GFN1-xTB (tight binding) gives MgPb3Se2Te2 (space group R3m, No. 160) a volume of 26.2 Å³ per atom.
r²SCAN gives CaRhO (space group P42/mmc) a volume of 15.6 Å³ per atom.
GGA-PBEsol gives Na2Li2TiS2O2 (space group C2/m, No. 12) (pressurized to 12 GPa) a volume of 11.7 Å³ per atom.
Measurements on unstrained Cs2O (R-3m) find a volume of 33.10 Å³/atom (diffraction). GGA-PBEsol predicts that anti-CdCl2-type Cs2O (space group R-3m) (+1.5% biaxial strain in the (0001) plane) has a volume of 34.4 Å³ per atom.
HSE gives CaTiIrAl (space group F-43m, No. 216) a volume of 16.7 Å³ per atom.
r²SCAN predicts that ZrCoNi6 (space group P4/mmm, No. 123) has a volume of 11.8 Å³ per atom.
r²SCAN-L gives PtSi2 (space group Pnnm, No. 58) a volume of 16.2 Å³ per atom.
MACE-MPA-0 (machine-learned potential) predicts that TiV5Cr2 (space group I4/mmm) has a volume of 13.2 Å³ per atom.